When Mn13Fe3 (space group Amm2) is calculated with DFT (PBEsol) (remark: doubtful), the net magnetic moment is 0.07 μB per atom.
We ran SCAN on tetragonal InGaSb₂ (space group P4/mmm) (uniaxially strained by +3% along [110], zero transverse strain) and found that its density of states within about 0.2 eV of the Fermi level is 0.581 states/eV per atom and its mean Fermi velocity is 8.875 10⁵ m/s.
When orthorhombic MoAu₃ (space group Pmmn) is calculated with WC, the net magnetic moment is 0.22 μB per atom.
We ran rVV10 on CdI2 (space group R-3m) and found that its volume is 36.6 Å³ per atom. Measurements on CdI2 (P3m1) find a volume of 35.48 Å³/atom (diffraction).
We ran TM on hexagonal Mg₄Nb₂S₉ (space group P6₃/m) and found that its hole mass (harmonic mean over directions) is 0.592 m_e.
We ran DFT (r2SCAN) on monoclinic Sr₂TeSeV₄O₁₆ (space group C2/m) and found that its mean electron effective mass is 1.13 electron masses.
When rhombohedral CaFeSb₂O₆ (space group R3) is calculated with OFR2, the largest spin moment on one atom is 3.602 μB.
When orthorhombic Sc₂Se₃ (space group Fddd) is calculated with BEEF-vdW, the computed band gap is 0.77 eV. In experiments on Sc2Se3 (Fddd), the band gap is 2.13 eV.
When trigonal Al₃P₂As (space group P3m1) (at 1 gigapascals) is calculated with DFT (PBEsol) (remark: without LO-TO splitting), the highest zone-center phonon frequency is 440 cm⁻¹.
When orthorhombic Cu₃Co₅ (space group Pmm2) is calculated with MACE-MPA-0 (machine-learned potential), the volume is 11.3 Å³ per atom.
We ran DFT-LDA on orthorhombic LiAuSe (space group Cmcm) (remark: doubtful: it relaxed to a cell whose proportions differ from the given one's by over 8%) and found that its mean electron effective mass is 0.32 electron masses.
We ran HSE06+D3 on rhombohedral C₃I₃As₃ (space group R3̄c) (at 3 gigapascals) and found that its mean electron effective mass is 0.52 electron masses.
We ran DFT (r2SCAN) on monoclinic NbWGe₂Si₂ (space group C2/m) and found that its volume is 14.8 Å³ per atom.
When orthorhombic Li₂CdSiS₂Se₂ (space group Fmm2) is calculated with DFT (r2SCAN), the volume is 22.1 Å³ per atom.
When cubic MnCo (space group Pm3̄m) (ε_[001] = +1.5%, uniaxial) is calculated with PBEsol+SOC, the net magnetic moment is 2.00 μB per atom.
When tetragonal Nb₇W (space group I4/mmm) is calculated with hybrid DFT (HSE06), the elastic Debye temperature is 227.2 K.